DFT-PBE predicts that La2Y2Sc3AlO12 (space group P-4, no. 81) (remark: doubtful: it includes the strain energy of another functional's geometry) has a formation energy of -3.3 eV per atom.
LAK gives a (11-20) slab of Al5PAs3Sb (space group R3m, no. 160) (slab thickness = 8.2 Å) an ionization energy of 5.4 eV.
DFT (LDA) gives NaLiNb2O6 (space group R3, no. 146) a lattice constant a of 5.272 Å and a lattice constant c of 13.68 Å.
rigid-ion Morse (force field) predicts that Sn2SiGeO8 (space group Pm, no. 6) has a highest zone-centre vibration of the computed cell of 928.3 cm⁻¹ and an energy of mixing from SnSiO4 and SnGeO4 in the Pmn21 structure of 3.175 meV/atom.
PBE+D3(BJ) gives the point defect Sb_{Ta} in TaWS3Se (space group P3m1, no. 156) (substituted fraction x = 1/4) a substitution energy of 4.3 eV.
DFT-PBEsol predicts that β-SnTe has a formation energy of -0.3 eV per atom. Experimentally, it has a formation enthalpy of -60.67 kJ/mol, or -0.3144 eV/atom.
PET-OMat-S (machine-learned potential) gives a neutral Pt-on-Cu antisite in L11 PtCu (space group R-3m) (32-atom cell, Pt-rich) a formation energy of -0.1 eV.
DFT-PBE gives the point defect Fe_{Ru} in TiNbRu2 (space group Fm-3m, no. 225) (substituted fraction x = 1/16) a substitution energy of 0.2 eV.
HSE06@PBE gives a (010) slab of CaF2 (space group Pmc21, no. 26) (slab thickness = 12.5 Å) an ionization energy of 9.7 eV. Experimentally, CaF2 (Fm-3m) has an ionisation energy of 11.96 eV (printed as work function, counted from valence band top).
DFT-PBEsol predicts that Rb4Cl3F (space group Pm-3m, no. 221) has a mean electronic relative permittivity of 2.311, a long-wavelength refractive index (mean over directions) of 1.520 and a birefringence (extraordinary less ordinary index) of 0.000.
DFT-PBEsol gives the point defect Sr_{Ba} in cubic perovskite BaZrO3 (substituted fraction x = 1/8) a lattice constant a of 4.183 Å, a mean distance from the doped site to its 12 nearest neighbours of 2.931 Å and a change in volume per atom of -0.499 %.
DFT (LDA) predicts that a (001) slab of Zr2N (space group P42/mnm, no. 136) (slab thickness = 8.2 Å) has a density of states within about 0.2 eV of the Fermi level of 0.837 states/eV per atom.
DFT-PBEsol gives a (110) slab of wakefieldite (YVO4) (slab thickness = 5.0 Å) an ionization energy of 7.6 eV.
PBE+D3(BJ) gives As substituting for S (next to 3 Sn) in ZrSnS2Se2 (space group P3m1) (1 in 8) a substitution energy of 1.8 eV.
HSE06@PBE gives the (11-20) surface of alpha-LiGaO2 (space group R-3m) (8.7 Å film) a calculated band gap of 4.3 eV. Measurements on bulk LiGaO2 (Pna21) find a band gap of 5.6 eV (powder, optical band gap).
DFT-PBEsol gives a (11-20) slab of GaAlNAs (space group P3m1, no. 156) (slab thickness = 3.5 Å) a mean distance to the nearest neighbour of 1.957 Å, a distance between the film's outermost nuclei of 2.948 Å and a shortest distance between two atoms of 1.788 Å.